Computed values

| Compound | Space group | System | Theory | Remark | Calculated electronic band gap [eV] | experiment |
|---|---|---|---|---|---|---|
| tetragonal ScAg4 intermetallic | #87 | - | vdW-DF-C09 | - | 0.00 | - |
| tetragonal GaBAs2 | #115 | +2% biaxial strain in the (001) plane | PBEsol | - | 0.54 | - |
| alpha-Li2O | - | - | PBE0@PBE | - | 7.36 | band gap = 8.0 eV |
| cubic BaCl2 | #225 | - | PBEsol | - | 5.53 | - |
| C | Fd-3m | +1.6% biaxial strain in the (001) plane | revPBE | - | 3.59 | unstrained C (diamond, Fd-3m): band gap = 5.5 eV (300 K) |
| orthorhombic In2AlP3 (indium aluminum phosphide) | #44 | - | LDA | - | 1.30 | - |
| TlSe-type TlInTe2 | - | on the lattice of TlInSe2 | WC | - | 0.00 | unstrained TlInTe2 (I4/mcm): band gap = 0.86 eV (indirect) |
| monoclinic MgZnSe2 (magnesium zinc selenide) | #8 | - | PBEsol | - | 1.75 | - |
| rhombohedral SnGeSSe | #160 | +3% biaxial strain in the (0001) plane | optB88-vdW | - | 0.41 | - |
| rock salt PbTe | #225 | - | r2SCAN | - | 1.09 | band gap = 0.3 eV (rock-salt) |
| tetragonal AlB2N3 | #119 | -1% biaxial strain in the (100) plane | HSE06@PBE | - | 4.52 | - |
| hexagonal TaWMoP3 (tantalum tungsten molybdenum phosphide) | #174 | - | PBE | - | 0.00 | - |
| cubic Li3Sb (lithium antimonide) | #225 | at 1.5 GPa | LDA | - | 0.75 | Li3Sb (β, Fm-3m) at ambient pressure: band gap = 1.25 eV |
| trigonal ScInGaN3 (scandium indium gallium nitride) | #156 | - | B3LYP | - | 3.21 | - |
| fluorite-type AuGa2 | - | - | PBEsol | - | 0.00 | band gap = 0 eV (CaF2 type, a metal, no gap) |
| zinc-blende BeS | F-43m | +0.8% uniaxial strain along [111] | LDA | - | 2.83 | unstrained BeS (F-43m): band gap = 5.5 eV |
| YB2 | P6/mmm | on the lattice of ScB2 | PBE | - | 0.00 | unstrained YB2 (phase not stated): band gap = 0 eV (metallic, no gap) |
| orthorhombic NbPt2 intermetallic | #71 | on the lattice of VPt2 | PBEsol | - | 0.00 | - |
| trigonal ScInN2 (scandium indium nitride) | #156 | - | PBEsol | - | 1.47 | - |
| cubic Be4SeS3 | #215 | - | GW (G0W0 from PBE) | - | 3.88 | - |
| orthorhombic TiSe2 (titanium selenide) | #60 | - | LDA | - | 0.00 | TiSe2 (1T, normal state (1x1x1), P-3m1): band gap = 0.07 eV (300 K, earlier equilibrium experiments) |
| ZrOS | P213 | - | HSE06 | - | 3.55 | - |
| rutile SnO2 | - | +4.5% biaxial strain in the (001) plane | PBEsol | doubtful | 0.57 | unstrained SnO2 (P42/mnm): band gap = 3.47 eV (298 K) |
| 3R-CuInO2 | - | at 6 GPa | PBEsol | - | 0.49 | - |
| rock-salt CaSe | Fm-3m | +0.75% uniaxial strain along [001] | GW (G0W0 from PBE) | - | 3.60 | unstrained CaSe (Fm-3m): band gap = 3.85 eV |
| CuAu-ordered InGaP2 | P-4m2 | -2% biaxial strain in the (001) plane | HSE06@PBE | - | 1.83 | unstrained Ga0.5In0.5P (alloy, F-43m): band gap = 1.9 eV (298 K, direct, random alloy (disordered Ga/In)) |
| ScAuGe | F-43m | on the lattice of ScAuSn | LDA+SOC | - | 0.00 | - |
| MoTaW2 | P4/mmm | on the lattice of TiTaW2 | PBE+rVV10L | - | 0.00 | - |
| tetragonal TaRuNiAl intermetallic | #99 | - | LDA | - | 0.00 | - |
| C40 CrSi2 | P6222 | - | PBE | - | 0.36 | band gap = 0.3 eV (approximate value) |
| antiperovskite Ca3NGe | - | - | PBE | - | 0.00 | - |
| rhombohedral RbCl (rubidium chloride) | #166 | - | PBEsol | - | 4.93 | RbCl (rocksalt, Fm-3m): band gap = 8.2 eV (80 K, direct, Γ15(3/2)-Γ1 interband threshold, optical absorption) |